DFT results

crystal & space group & case & lab value & theory & remark & result \\
\hline
ZrHfO$_4$ & I4$_1$/a & neutral vacancy on the O sublattice (V$_{\mathrm{O}}$), calculated in a cell of 24 atoms & - & HSE06@PBE & - & computed widest gap near the Fermi level 3.366 eV; computed gap between filled and empty levels 1.870 eV \\
WSeTe & - & neutral Te vacancy in a sheet, 36-atom cell & - & r2SCAN meta-GGA & - & computed widest gap near the Fermi level 1.188 eV; computed gap between filled and empty levels 1.188 eV \\
GeSi$_3$O$_8$ & Cmmm & - & - & PBE0@PBE & - & computed widest gap near the Fermi level 6.694 eV; computed gap between filled and empty levels 6.694 eV \\
rutile GeO$_2$ & - & neutral vacancy on the O sublattice (V$_{\mathrm{O}}$), calculated in a cell of 24 atoms & undoped GeO2 (rutile, P42/mnm): band gap 4.68 eV & PBE0@PBE & - & computed widest gap near the Fermi level 3.002 eV; computed gap between filled and empty levels 3.002 eV \\
AlGaO$_3$ & P2$_1$ & N replacing O (N$_{\mathrm{O}}$) (next to 1 Al and 2 Ga), 8.33% N doping & AlGaO3 (alloy, R-3c): band gap 6.45 eV (film, XPS energy-loss onset) & HSE06@PBE & doubtful & computed widest gap near the Fermi level 2.807 eV \\
Ge$_3$Si & R3m & - & - & DFT (PBEsol) & - & computed widest gap near the Fermi level 0.302 eV; computed gap between filled and empty levels 0.302 eV \\
CdMgTe$_2$ & R3m & - & - & PBE0 & - & computed widest gap near the Fermi level 2.826 eV; computed gap between filled and empty levels 2.826 eV \\
GeSiO$_4$ & Cc & neutral Si antisite on the Ge site (Si$_{\mathrm{Ge}}$) (site 1 of 2), calculated in a cell of 24 atoms & - & HSE06@PBE & - & computed widest gap near the Fermi level 6.140 eV; computed gap between filled and empty levels 6.140 eV \\